compound & space group & system & method & remark & magnetic moment [μB per atom] & experimental value \\
\hline
Cl$_{4}$KOOs & C2/m & -1.6% strain applied along the [010] axis & r²SCAN+D3(BJ) & doubtful: the k-mesh, or the interpolation on it, may be too coarse & 0.14 & - \\
Al$_{3}$FeRu$_{4}$ & P4/mmm & -2.25% strain applied along the [001] axis & r²SCAN+SOC & - & 0.00 & - \\
BaO$_{6}$RuSrTi & F$\bar{4}$3m & +1.5% strain applied along the [111] axis & GGA-PBEsol & - & 0.20 & - \\
Co$_{3}$NiPt & R3m & +0.75% strain applied along the [010] axis & r²SCAN & - & 1.31 & - \\
Ag$_{3}$Co$_{5}$ & Pmm2 & - & revTPSS & - & 1.14 & - \\
Co$_{2}$Ga$_{2}$Ir$_{2}$RuZn & P4mm & - & r²SCAN & - & 0.58 & - \\
BaSrFeSbO6 & F-43m & - & DFT-LDA & - & 0.50 & - \\
ZnPt4Ni2Pd2 & Imm2 & on the lattice of MgPt4Ni2Pd2 & HSE & - & 0.40 & - \\
MnFe3Al4 & P4/mmm & - & DFT-LDA & - & 0.43 & - \\
Ba$_{3}$FeMn$_{2}$O$_{9}$ & P3m1 & biaxial ε$_{∥}$ = +0.75%, (0001) plane & BEEF-vdW & - & 0.27 & - \\
gamma-manganese dioxide & C2/m & - & HSE & not the ground state & 1.00 & - \\
BiTeU & P4/nmm & under biaxial strain of +3% in the (001) plane, other dimensions fixed & rVV10 & - & 0.92 & unstrained BiTeU (P4/nmm): saturation moment per atom 0.7333 μB (single crystal, along c, 2 K, VSM magnetisation against field) \\
Ti3VS3Se5 & P3m1 & +3% uniaxial strain along [1-100], other dimensions held & rev-vdW-DF2 & - & 0.06 & - \\
FePt$_{2}$Ta & I4/mmm & ↑↑ spin arrangement & r²SCAN & - & 0.64 & - \\
Mg$_{4}$MnSe$_{4}$Te & I$\bar{4}$ & - & DFT-LDA & - & 0.50 & - \\
CrPt2Al & P4/mmm & - & HSE & - & 0.00 & - \\
CrIr$_{2}$Ru & P4/mmm & - & GGA-PBEsol & - & 0.20 & - \\
Al$_{3}$Co$_{4}$Ir$_{4}$Rh & P2/m & - & HSE & - & 0.91 & - \\
Cr$_{2}$MnSe$_{6}$Si & R3 & - & r²SCAN & - & 1.10 & - \\
AlCu$_{2}$Fe$_{4}$Hf$_{4}$In$_{3}$Rh$_{2}$ & Fmm2 & - & GGA-PBEsol & - & 0.00 & - \\
Cl$_{12}$NiTa$_{2}$ & P$\bar{1}$ & - & rVV10 & - & 0.13 & - \\
AgAu$_{3}$Cr$_{2}$Pt$_{2}$ & Fmmm & - & BEEF-vdW & - & 1.05 & - \\
CoNi$_{2}$ & C2/m & - & DFT-LDA & - & 0.95 & - \\
CoIr & Pm$\bar{3}$m & cell parameters taken from IrAl & DFT-LDA & - & 0.99 & - \\
Cl$_{6}$GeMn$_{2}$ & C2/m & ↑↑ spin arrangement & DFT-LDA & - & 1.11 & - \\
MnNi4Au & P-1 & - & HSE03 & not the ground state & 0.44 & - \\
CrSCl (chromium sulfide chloride) & Pmmn & under biaxial strain of +1% in the (001) plane, other dimensions fixed & DFT-LDA & - & 1.00 & - \\
Fe$_{9}$Hf$_{2}$Sc & R$\bar{3}$m & biaxial ε$_{∥}$ = +3%, (0001) plane & GGA-PBEsol & - & 1.19 & - \\
BaCo$_{4}$O$_{8}$Sr & P$\bar{3}$ & - & LDA+U & - & 0.00 & - \\
CoCu$_{3}$ & Cmcm & two-up, two-down spin sequence & r²SCAN & - & 0.00 & - \\
Mn2SbBi & R-3m & on the lattice of Sc2SbBi & PBEsol+SOC & - & 2.04 & - \\
Pd$_{3}$Rh & Pmmm & - & vdW-DF-cx & doubtful & 0.19 & - \\